Calculated properties

- ilmenite-type TiMgO3: HSE03 calculated VBM–CBM gap 5.01 eV [observed: band gap 3.7 eV (298 K)]
- rutile GeO2 (P42/mnm): LDA (VWN) calculated VBM–CBM gap 1.10 eV [observed: band gap 4.68 eV (rutile, 10 K, optical absorption)]
- YNbO4 (P-4m2): PBE0@PBE calculated VBM–CBM gap 4.47 eV [observed: YNbO4 (monoclinic fergusonite, C2/c): band gap 4.55 eV (powder, UV-vis diffuse reflectance)]
- trigonal AlGa2Sb3 (P3m1, #156), P3m1 order with 33% unlike pairs: PBE+D4 (remark: doubtful: the cell isn't fully relaxed) calculated VBM–CBM gap 0.15 eV
- trigonal Al2GaAs3 (P3m1, #156): GW (G0W0@PBE) calculated VBM–CBM gap 1.72 eV
- orthorhombic tridymite (SiO2) (C2221), +3% uniaxial strain along [010], other dimensions held: HSE06@PBE calculated VBM–CBM gap 7.33 eV [observed: unstrained SiO2 (quartz, P3121): band gap 9.0 eV (approximate)]
- tetragonal ZnMgO2 (P-4m2, #115), at 4 GPa: GW (G0W0@PBE) calculated VBM–CBM gap 3.90 eV [observed: Mg0.5Zn0.5O (alloy): band gap 4.5 eV (film, metastable solid solution)]
- tetragonal Ru2ZrSrSi2 (P4mm, #99): PBE calculated VBM–CBM gap 0.00 eV